First-principles data

Formula, Symmetry, System, experiment, Method, Remark, Highest zone-center phonon [cm-1]
hexagonal LiPt5, P6/mmm, -, -, PBEsol, without LO-TO splitting, 253
tetragonal Ge2Si2TaW, P4mm, -, -, r²SCAN, without LO-TO splitting, 360
argutite (germania), -, -3.6% biaxial strain in the (001) plane, "unstrained GeO2 (rutile, P42/mnm): highest zone-centre phonon 870 cm⁻¹ (single crystal, nonpolarized backscattering Raman)", PBEsol, without LO-TO splitting, 888
hcp Re, P63/mmc, -1.2% biaxial strain in the (0001) plane, -, EAM (force field), without LO-TO splitting, 249